Cs3TaSe4 (space group Pnma) by r2SCAN+rVV10 => volume per atom 38.8 A^3/atom
SnCsAsF$_{6}$ (space group No. 160) by DFT-r2SCAN => total magnetic moment per atom 0.00 μ_B/atom
AuSr (space group No. 225) by DFT-r2SCAN => calculated bandgap 0.00 eV
Cs2O2 (space group Immm) by G0W0 with spin-orbit coupling => calculated bandgap 3.95 eV
AlSiTe$_{3}$ (space group No. 162), temperature: 300 by Boltzmann equation in r2SCAN+rVV10 => average κ$_{L}$ at 300 K (BTE, r2SCAN) 4.71 W/mK, minimum over directions of the lattice thermal conductivity κ$_{l}$ at 300 K from r2SCAN Boltzmann transport 1.13 W/mK, lattice thermal conductivity anisotropy κ$_{max}$/κ$_{min}$ at 300 K (dispersion-corrected r2SCAN) 5.8, mean phonon Γ/ω (r2SCAN+vdW, 300 K) 2.0 %, proportion of κ$_{L}$ due to wave-like phonon tunnelling at 300 K (Boltzmann equation, r2SCAN) 3 %
germanium difluoride (GeF$_{2}$) (space group No. 19) by DFT-r2SCAN => theoretical density 3.75 g/cc, energy relative to the most stable decomposition products 10 meV/atom, cohesive energy 4.03 eV per atom [observed: density = 3.64 g/cm³ (orthorhombic, 298 K), cohesive energy = 4.19 eV per atom (heats of formation)]
HgK$_{4}$As$_{2}$ (space group No. 166) by r2SCAN+rVV10 with independent particles and r2SCAN+rVV10's gap, where absorption reaches 1 per μm (remark: by direct transitions alone, 0.71 eV above the indirect gap) => optical absorption edge taken at α = 1 μm⁻¹ 1.78 eV
Mo$_{3}$InLiO$_{8}$ (space group No. 156) by r2SCAN+U => total magnetic moment per atom 0.00 μ_B/atom
zirconium digermanide (ZrGe$_{2}$) (space group No. 63) by DFT-r2SCAN => volume per atom 18.3 A^3/atom [observed: volume = 17.78 Å³/atom (diffraction)]
SrPd3 (space group Pm-3m) by DFT-r2SCAN => theoretical density 9.09 g/cc, energy relative to the most stable decomposition products 169 meV/atom, cohesive energy 3.89 eV per atom, N(E$_{F}$) 0.66 per eV per atom
Sn$_{2}$NiLi$_{2}$ (space group No. 139) by DFT-r2SCAN => current spin polarisation (positive for majority spin) 0.0 %
RuZr$_{6}$Sb$_{2}$ (space group No. 139) by DFT-r2SCAN => formation energy per atom -0.47 eV per atom